Calculated properties

[HSE12] NbCu3Al [Cmcm], -0.75% uniaxial strain along [001]: density of states within about 0.2 eV of the Fermi energy = 0.331 states/eV per atom
[DFT (LDA)] VAgCd₂ [P4/mmm]: net spin moment = 0.00 μB per atom
[DFT-PBEsol] Y₅Ga₃N₈ [C222]: harmonic mean of the directional hole effective masses = 0.425 m₀, median of the energy distribution of optical transitions = 4.649 eV
[PET-MAD-S 1.6 (machine-learned potential)] YInF₆ [R3̄]: arithmetic mean of the Voigt and Reuss shear moduli = 16.11 GPa, isotropic Young's modulus in the Voigt–Reuss–Hill (VRH) scheme = 32.99 GPa, C11 = 30.10 GPa, C12 = -12.50 GPa, C13 = 13.17 GPa, C33 = 46.72 GPa
[r²SCAN+rVV10] CuV₂Se₆ [C2/m]: density of states within about 0.2 eV of the Fermi energy = 0.410 states/eV per atom
[SevenNet-l3i5 (machine-learned potential)] MnIn2Al6 [P-62c]: bulk elastic modulus = 50 GPa
[DFT-r2SCAN] NbMo [Pm3̄m]: bulk elastic modulus = 224 GPa
[PET-OMAD-S (machine-learned potential)] TiMo₃Se₂Te₆ [P3m1] (remark: doubtful: it includes the strain energy of another functional's geometry): formation energy = -0.44 eV per atom
[PET-OMat-S (machine-learned potential)] AgZn₅ [Cmmm], -1.2% isotropic strain within the (001) plane: volume per atom = 15.3 Å3/atom
[r²SCAN50] KGaBiH [P3m1]: volume per atom = 25.4 Å3/atom
[DFT-HSE06] TaWS₂Se₂, ultrathin sheet (remark: doubtful): electron work function = 5.93 eV
[r²SCAN-L] TaNbVN₃ [P3m1], +1% isotropic strain within the (0001) plane: density of states within about 0.2 eV of the Fermi energy = 0.098 states/eV per atom
[DFT-r2SCAN] UPt₂Ge₂ [P4/nmm]: formation energy = -0.72 eV per atom
[DFT-r2SCAN] Sc₂CuC₂ [C2/m]: smallest first-neighbour distance of scandium = 2.182 angstrom, distance from scandium to the furthest atom in its first coordination sphere = 2.483 angstrom
[DFT-r2SCAN] TlSe-type InGaSe₂ [I4/mcm]: a-axis lattice constant = 8.121 angstrom, unit-cell parameter c = 6.329 angstrom, theoretical density = 5.450 g/cm3, avg. NN distance rNN = 2.616 angstrom, smallest first-neighbour distance of indium = 3.164 angstrom, distance from indium to the furthest atom in its first coordination sphere = 3.434 angstrom [lab value: a = 8.051, c = 6.317 Å (X-ray diffraction)]
[DFT-PBEsol] SrAg2S2 [I41/amd], +1.5% uniaxial strain along [100], other dimensions held: conduction-band effective mass = 0.24 m₀